crystal & symmetry & case & experiment & functional & remark & result \\
\hline
ordered Cd$_{0.5}$Hg$_{0.5}$Se & P3m1 & +2.4% strain along [1$\bar{1}$00], no Poisson relaxation & - & Stillinger-Weber (force field) & without LO-TO splitting & top optical phonon 244 cm-1 \\
SrSnHfZrO$_{6}$ & R3m & -1% equibiaxial strain in (0001) & - & DFT-PBE & - & energy relative to the unstrained cell 2.657 meV/atom; mean in-plane stress, positive in tension -2.721 GPa \\
Au$_{4}$N$_{3}$Br$_{2}$Cl & C2 & +3% axial strain in the [100] direction & - & DFT (r2SCAN) & doubtful & density of states within about 0.2 eV of the Fermi level 0.211 states/eV per atom \\
VMoN2 & R-3m & - & - & PET-OMAD-S (machine-learned potential) & - & shear modulus (Hill average) 82.41 GPa; Young's modulus (Hill average) 227.7 GPa; elastic constant C11 440.7 GPa; elastic constant C12 205.2 GPa; elastic constant C13 303.3 GPa; elastic constant C33 387.3 GPa \\
ordered Hf$_{0.5}$Ti$_{0.5}$Te$_{2}$ & - & nanosheet & - & DFT-PBEsol & - & calculated band gap 0.00 eV \\
InB$_{5}$N$_{6}$ & Cm & - & - & DFT-PBE & - & mean electron mass 0.45 m_e \\
Mn2CoPd & P4/mmm & +1% uniaxial strain along [001] & - & DFT-PBEsol & doubtful & density of states within about 0.2 eV of the Fermi level 0.568 states/eV per atom \\
Mn$_{4}$CoVO$_{8}$ & P$\bar{1}$ & - & - & DFT (r2SCAN) & - & largest spin moment on one atom 4.460 μB \\
Rb$_{2}$AgPO$_{4}$ & P2$_{1}$/m & - & - & DFT-PBEsol & - & volume 16.3 Å³/atom \\
InSbSTe$_{2}$ & R3m & - & - & DFT (LDA) & - & energy of formation -0.28 eV/atom \\
GeBi$_{4}$Te$_{7}$ & P$\bar{3}$m1 & - & - & GFN1-xTB (tight binding) & - & volume 28.9 Å³/atom \\
ordered Mg$_{0.5}$Zn$_{0.5}$WO$_{4}$ & P2 & -2.4% axial strain in the [001] direction & - & DFT-PBEsol & - & hole mass (harmonic mean over directions) 2.401 m_e; energy relative to the unstrained cell 4.374 meV/atom; uniaxial stress, positive in tension -5.119 GPa \\
PtTe & P6$_{3}$mc & - & PtTe (P63/mmc): volume 19.93 Å³/atom (diffraction) & PET-OMat-S (machine-learned potential) & - & volume 27.4 Å³/atom \\
BaNi2As2 & I4/mmm & at 20 GPa & - & DFT-PBEsol & - & volume 15.7 Å³/atom \\
4H-silicon & - & - & Si (Fd-3m): highest zone-centre phonon 520.9 cm⁻¹ (Raman) & DFT-PBEsol & without LO-TO splitting & top optical phonon 506 cm-1 \\
alpha-hafnium & - & +1.5% equibiaxial strain in (10$\bar{1}$0) & - & DFT (r2SCAN) & without LO-TO splitting & top optical phonon 88 cm-1 \\
NiAs-type molybdenum mononitride & P6$_{3}$/mmc & -0.75% equibiaxial strain in (11$\bar{2}$0) & unstrained MoN (phase not stated): band gap 0 eV (a metal, no gap) & DFT-PBE & - & calculated band gap 0.00 eV \\
ordered InP$_{0.4}$As$_{0.6}$ & Imm2 & +1% equibiaxial strain in (010) & - & PET-MAD-S 1.6 (machine-learned potential) & - & energy relative to the unstrained cell 1.866 meV/atom; mean in-plane stress, positive in tension 1.093 GPa \\
BaMnCu$_{2}$ & P4/mmm & - & - & DFT-PBE & - & volume 20.3 Å³/atom \\
ScIn$_{2}$GaO$_{6}$ & R3 & -2% equibiaxial strain in (0001) & - & DFT-PBE & - & volume 11.9 Å³/atom \\
Ti$_{2}$CoCu & P4/mmm & +2% equibiaxial strain in (100) & - & DFT (r2SCAN) & doubtful & net moment 0.01 μB/atom \\
YScGa2N4 & Cm & - & - & DFT (r2SCAN) & - & mean electron mass 0.20 m_e \\
In2AlAs3 & P3m1 & - & - & DFT-PBEsol & - & volume 26.3 Å³/atom \\
ordered Mg$_{0.5}$Cd$_{0.25}$Zn$_{0.25}$Te & Cm & - & - & MACE-MPA-0 (machine-learned potential) & - & lowest optical phonon at the zone centre (negative if imaginary) 31.67 cm⁻¹ \\
β-quartz germanium oxide & P6$_{2}$22 & - & GeO2 (rutile-type, P42/mnm): highest zone-centre phonon 873 cm⁻¹ (300 K, micro-Raman spectroscopy) & DFT-PBEsol & without LO-TO splitting & top optical phonon 1004 cm-1 \\
Al$_{5}$InSb$_{6}$ & P31m & +2% biaxial strain in (0001), no Poisson relaxation & - & HSE06@PBE & - & calculated smallest direct gap 1.242 eV \\
cubic molybdic oxide & - & - & MoO3 (Pnma): volume 12.69 Å³/atom (diffraction) & PET-MAD-S 1.6 (machine-learned potential) & - & volume 13.6 Å³/atom \\
CsSr$_{2}$AsCl$_{2}$ & P$\bar{6}$m2 & - & - & DFT (r2SCAN) & - & energy of formation -1.94 eV/atom \\
10H-zinc(II) sulfide & - & +1.5% axial strain in the [0001] direction & - & Stillinger-Weber (force field) & - & energy relative to the unstrained cell 0.882 meV/atom; uniaxial stress, positive in tension 0.938 GPa \\
niobium phosphide & I4$_{1}$md & +1.5% axial strain in the [001] direction & - & DFT-PBEsol & - & energy relative to the unstrained cell 1.476 meV/atom; uniaxial stress, positive in tension 2.257 GPa \\
WSeTe & P3m1 & - & - & DFT (LDA) & doubtful: it includes the strain energy of another functional's geometry & energy of formation -0.32 eV/atom \\
MgSc$_{2}$C$_{2}$ & P$\bar{6}$m2 & +0.5% equibiaxial strain in (0001) & - & AM05 & - & energy relative to the unstrained cell 0.522 meV/atom; mean in-plane stress, positive in tension 1.204 GPa \\